{"formula": "C", "sg": "C2/m", "xc": "PBEsol", "mean atomic volume [Å^3/atom]": 6.1, "experiment": "C (Fd-3m): volume 5.67 Å³/atom (303 K, diffraction)"}